Simulation summary

| crystal | space group | system | method | remark | result | measured |
|---|---|---|---|---|---|---|
| ZnTlGaO<sub>4</sub> | R3m | N<sub>O</sub> defect (next to 1 Ga), sublattice concentration 1/16 | PBE | - | a-axis length 3.438 Å; unit cell dimension c 26.33 Å; mean separation between the doped site and its nearest neighbour (NN) 1.985 Å; relative change in mean atomic volume 0.302 % | - |
| Y<sub>3</sub>Sc<sub>2</sub>InN<sub>6</sub> | - | (010) surface slab, t<sub>film</sub> ≈ 7 Å, surface ∥ parent {110}_tet | r2SCAN | - | theoretical bandgap energy 1.2 eV | - |
| Sr<sub>2</sub>TiSnO<sub>6</sub>(100) surface | I4/m | 11.2 Å thin film | PBE | - | E<sub>vac</sub> − E<sub>CBM</sub> 3.6 eV | - |
| Bi2Te3 | R-3m | - | HSE06 | - | theoretical min. direct gap 0.552 eV | smallest direct gap 0.18 eV |
| alpha-cristobalite SiO<sub>2</sub> | P4<sub>1</sub>2<sub>1</sub>2 | Sb<sub>Si</sub> defect, 25% Sb substitution | PBE | - | total magnetic moment per cell 1 μB; largest local spin magnetic moment μ<sub>spin</sub> 0.209 μB | - |
| WSSe | P-3m1 | sheet, 1 layer | r2SCAN | - | theoretical min. direct gap 1.845 eV | WSSe (alloy, P63/mmc): optical gap 1.77 eV (1 layer, micro-photoluminescence peak) |
| CoIrSi<sub>4</sub> | P4/mmm | - | PET-OMat-S (machine-learned potential) | - | enthalpy of formation -0.5 eV per atom | - |
| Hf<sub>3</sub>VSe<sub>8</sub> | - | As<sub>Se</sub> defect (next to 3 Hf) in a sheet, 4.17% As substitution | optB88-vdW | - | vacuum work function 5.7 eV | - |
| Cu2GaAlSe4 | I-4 | neutral Se vacancy, 32-atom cell | PBEsol | - | average nearest-neighbor outward relaxation at the defect site 0.077 Å; greatest distance moved by any host atom 0.697 Å | - |
| K2PtH4 | I4/mmm | (100) surface, 8.5 Å film | LDA | doubtful: it includes the strain energy of another functional's geometry | surface energy σ 0.3 J/m2 | - |
| SnHf<sub>3</sub>O<sub>8</sub>(001) surface | Immm | 3.4 Å thin film | SevenNet-0 (machine-learned potential) | - | surface energy σ 1.8 J/m2 | - |
| Si<sub>2</sub>COS(010) surface | Cc | 9.3 Å thin film | PBEsol | - | surface energy σ 1.1 J/m2 | - |
| TiNiSi | P4/nmm | V substituting for Ti, 12.5% V | PBE | - | mean density of states in a window of roughly ±0.4 eV centred on E<sub>F</sub> 0.675 states/eV per atom | - |
| PtNiTe2 | R3m | (11-20) surface, 5.8 Å film | PBEsol | - | vacuum work function 4.8 eV | - |
| CsKF2 | P4/mmm | - | rSCAN | - | theoretical bandgap energy 5.7 eV | - |
| InAlGaN<sub>3</sub> | Pmm2 | v<sub>Ga</sub><sup>0</sup> defect, 24-atom supercell, referenced to the pure elements | MACE-MPA-0 (machine-learned potential) | - | E<sub>f</sub> 7.3 eV | - |